Simulation summary

monoclinic TaZrHfTiSe8 (Cm, monoclinic), at 4 GPa
functional: rev-vdW-DF2
calculated energy gap: 0.00 eV

Na2BrI (P4/mmm), P2/m order with 67% unlike pairs
functional: r2SCAN meta-GGA
total energy with respect to the R-3m-ordered phase: 11.83 meV/atom

tetragonal InCuAu2 (I-4m2, tetragonal)
functional: DFT (PBEsol)
formation energy: -0.11 eV/atom

CuPt-ordered GaP0.5As0.5, at 1.5 GPa
functional: r2SCAN meta-GGA
remark: without LO-TO splitting
highest phonon wavenumber at q = 0 (without LO–TO splitting): 365 cm-1

URe2 (Cmcm), +3% biaxial strain in the (001) plane, other dimensions held
functional: HSE06 hybrid DFT
density of electronic states g(E) within roughly 0.4 eV on either side of the Fermi level: 0.914 states/eV per atom

CdI2-type YbI2 (P-3m1)
functional: DFT-LDA
average electron effective mass: 0.53 m0

rhombohedral Al5Mo (R-3c, rhombohedral)
functional: DFT-LDA
density of electronic states g(E) within roughly 0.4 eV on either side of the Fermi level: 0.274 states/eV per atom

SrO (P63/mmc)
functional: AM05
volume: 20.1 Å³/atom
lab value: SrO (Fm-3m): volume 17.01 Å³/atom (diffraction)

tetragonal NiCoPt6Fe4 (P4/mmm, tetragonal)
functional: HSE06 hybrid DFT
magnetization M: 1.53 Bohr magnetons per atom

Cd2ZnC10N4O8H14Cl4 (P-1)
functional: HSE06 hybrid DFT
formation energy: -0.67 eV/atom

In2SeS (P-6m2), -1% biaxial strain in the (0001) plane
functional: r2SCAN+D4
harmonic average of the effective mass of holes over crystal directions: 0.324 m0
E_strain: 2.022 meV/atom
mean biaxial stress (tension positive): -0.985 GPa

monoclinic C8H4Cl2N2 (C2/c, monoclinic), at 1 GPa
functional: PBEsol0
calculated minimum direct band gap: 4.178 eV

tetragonal InCuPd2 (P4/mmm, tetragonal)
functional: r2SCAN meta-GGA
volume: 15.3 Å³/atom

rhombohedral AlCu4Ni2 (R3m, rhombohedral), -0.8% biaxial strain in the (0001) plane
functional: HSE03
density of electronic states g(E) within roughly 0.2 eV on either side of the Fermi level: 0.297 states/eV per atom
maximum spin magnetic moment on a single atom: 1.077 μB

monoclinic H2V2O5 (C2/m, monoclinic), +2.4% biaxial strain in the (001) plane, other dimensions held
functional: r2SCAN meta-GGA
magnetization M: 0.22 Bohr magnetons per atom

orthorhombic Pb3SeTe2 (Cmmm, orthorhombic), at 8 GPa
functional: GFN1-xTB (tight binding)
volume: 23.1 Å³/atom